Computed values

According to PET-OMat-S (machine-learned potential), beta-Co has a bulk elastic modulus of 169 GPa. In the lab, it shows a bulk modulus of 187 GPa (fcc).

According to DFT-PBEsol, CuBiS$_2$ in Amm2 has a heat of formation of -0.17 eV atom⁻¹. Measurements on CuBiS2 (Pnma) find a formation enthalpy of -138.2 kJ/mol (298 K, EMF).

At the HSE06@PBE level, ZrO$_2$ in P4$_2$/nmc (-0.5% uniaxial strain along [001]) shows a calculated smallest direct gap of 6.181 eV. As measured, ZrO2 (tetragonal, P42/nmc) has a smallest direct gap of 5.87 eV (film, nanostructure, 5 nm layers in Al2O3 nanolaminate, Al2O3 absorption subtracted, optical transmission and reflection).

According to DFT-PBEsol, Cd$_4$HgS$_5$ in I$\bar{4}$ has a calculated density of 5.421 g/cm3, a mean nearest-neighbor separation of 2.523 Å, a lattice parameter along the a axis of 9.225 Å, a lattice constant c of 5.834 Å and an average S-site bond length (4 nearest neighbors) of 2.526 Å. Experiment gives Cd4HgS5 (phase not stated) a density of 5.492 g/cm³ (orthorhombic, X-ray density from lattice parameters).

At the PET-MAD-S 1.6 (machine-learned potential) level, In$_2$Ga$_3$SbAs$_4$ in R3m shows a lowest optical-branch frequency at the BZ center (negative for an imaginary mode) of 32.18 cm-1.

At the DFT-PBE level, TiW in Cmmm shows a volume of 16.2 Å3/atom.

According to DFT-PBE, CuZr in Pm$\bar{3}$m (+1% biaxial strain in the (111) plane) has an average v$_F$ of 2.924 10⁵ m/s.

At the PET-OMAD-S (machine-learned potential) level, IrPtSi$_2$ in Pmn2$_1$ (+0.5% uniaxial strain along [100]) shows an E$_{strained}$ − E$_{unstrained}$ of 0.145 meV per atom and an axial stress under uniaxial loading (tensile positive) of 0.651 GPa.

According to RPBE, an ultrathin sheet of Pt$_3$SeS$_5$ (+1.5% biaxial strain in its plane) (remark: doubtful) has an electron affinity (EA) of 4.37 eV.

According to MACE-MPA-0 (machine-learned potential), PtFeCo$_3$Ni$_3$ in P4mm has a bulk elastic modulus of 201 GPa.

According to TPSS, Zr4Si3Ge in P2/m has a D(E) averaged from about 0.2 eV below to about 0.2 eV above E$_F$ of 0.417 states/eV per atom.

According to DFT-PBEsol, Sc$_3$InAlN$_5$ in Cm (+1.2% biaxial strain in the (100) plane) has a harmonic average of the effective mass of holes over crystal directions of 0.468 mₑ.

According to MACE-MPA-0+D3(BJ) (machine-learned potential), Zn$_5$Se$_2$Te$_3$ in Cm has a bulk elastic modulus of 55 GPa.

At the GFN1-xTB (tight binding) level, Ga2AlPAs2 in I-4m2 (+2% biaxial strain in the (001) plane) shows an E$_{strained}$ − E$_{unstrained}$ of 4.629 meV per atom and a mean in-plane stress (negative in compression) of 1.568 GPa.

According to DFT-PBEsol, a sheet of As2Te3 (+0.8% biaxial strain in its plane) (remark: without LO-TO splitting) has a highest Γ-point phonon frequency of 209 cm-1.

At the PET-MAD-S 1.6 (machine-learned potential) level, wurtzite SiGe in P63mc (-2% uniaxial strain along [1-100]) (remark: without LO-TO splitting) shows a highest Γ-point phonon frequency of 417 cm-1. In experiments on Si0.5Ge0.5 (diamond-type random alloy, Fd-3m), the highest zone-centre phonon is 490 cm⁻¹ (film, 300 K, Raman scattering).

At the DFT-PBE level, LuGaAl$_2$O$_6$ in R3 (+1.2% biaxial strain in the (10-10) plane) shows a CBM effective mass of 0.36 mₑ.

At the DFT-PBEsol level, B2 WMo in Pm-3m (-4.5% uniaxial strain along [111], other dimensions held) shows a D(E) averaged from about 0.2 eV below to about 0.2 eV above E$_F$ of 0.514 states/eV per atom, an E$_{strained}$ − E$_{unstrained}$ of 53.73 meV per atom and an axial stress under uniaxial loading (tensile positive) of -25.88 GPa.

According to DFT-PBE, Cd5ZnSSe5 in Pm has a minimum first-shell distance around Zn of 2.484 Å and a longest Zn–X distance (X = first-shell neighbor) of 2.536 Å.

At the DFT-r2SCAN level, LaCd$_2$ in P6/mmm shows a calculated density of 7.512 g/cm3, a mean nearest-neighbor separation of 3.107 Å, a lattice parameter along the a axis of 5.090 Å, a lattice constant c of 3.583 Å and an average Cd-site bond length (3 nearest neighbors) of 2.939 Å.

According to GLLB-SC, a sheet of Mo2SeS3 has a harmonic average of the effective mass of holes over crystal directions of 0.585 mₑ.

According to MACE-MPA-0 (machine-learned potential), AgCuSnSe3 in Cm (+0.75% uniaxial strain along [100]) has an E$_{strained}$ − E$_{unstrained}$ of 0.226 meV per atom and an axial stress under uniaxial loading (tensile positive) of 0.371 GPa.

According to DFT (LDA), SeBr in Aea2 (at 4 GPa) has a calculated smallest direct gap of 1.033 eV.

According to AM05, Mg3AsBi in Cmme (remark: doubtful: it relaxed to a cell whose proportions differ from the given one's by over 8%) has a heat of formation of -0.22 eV atom⁻¹.